First-principles data

1. TaZrInGa [P4mm]: r²SCAN mass per unit volume 10.01 g/cm3, mean NN distance 2.878 Å, unit cell dimension a 3.004 Å, unit cell dimension c 8.400 Å, mean bond length at the Ga site for 12-fold coordination 2.900 Å
2. YHf2C3 [P-3m1]: PET-OMat-S (machine-learned potential) volume per atom 14 Å^3/atom
3. CoSe, sheet, two layers, turned 180°, Se over Se: DFT-LDA density of states within about 0.2 eV of the Fermi energy 0.979 states/eV per atom, bilayer E$_{bind}$ per unit area 0.235 J/m²
4. orthorhombic Ni$_4$MoV [#59], superlattice with a 2 + 2 repeat: mBEEF formation energy -0.2 eV atom⁻¹
5. Nb4C3 [R-3m]: HSE12 calculated VBM–CBM gap 0.0 eV
6. monoclinic CdMgC$_3$ [#10], superlattice with a 1 + 1 repeat: GGA-PBEsol volume per atom 12 Å^3/atom
7. tetragonal SnInCu$_6$ [#129], superlattice with a 2 + 2 repeat: PET-OMAD-S (machine-learned potential) G$_{Hill}$ 28.25 GPa, VRH Young's modulus 78.44 GPa, isotropic Poisson ratio (VRH) 0.388
8. tetragonal Pt$_8$CeLa [#123], superlattice with a 1 + 1 repeat: DFT-LDA density of states within about 0.4 eV of the Fermi energy 1.427 states/eV per atom
9. hexagonal MoAs [#187]: r²SCAN volume per atom 16 Å^3/atom
10. Heusler TiCo2Sn [Fm-3m]: GGA-PBEsol volume per atom 14 Å^3/atom; vs experiment: volume = 13.96 Å³/atom (diffraction)
11. tetragonal TiRb$_2$Cl$_5$ [#123]: MACE-MPA-0 (machine-learned potential) formation energy -1.9 eV atom⁻¹
12. rhombohedral MgCd$_3$S$_4$ [#160]: HSE volume per atom 25 Å^3/atom
13. tetragonal ZnMgBa$_2$N [#123]: r²SCAN formation energy -0.3 eV atom⁻¹
14. tetragonal Mg$_2$CdTi [#123]: TASK density of states within about 0.4 eV of the Fermi energy 0.755 states/eV per atom
15. tetragonal LaCaSe$_2$ [#123]: vdW-DF-cx (remark: doubtful: it includes the strain energy of another functional's geometry) formation energy -2.1 eV atom⁻¹
16. tetragonal Al$_4$RhPd [#123], superlattice with a 1 + 1 repeat: r²SCAN density of states within about 0.4 eV of the Fermi energy 0.427 states/eV per atom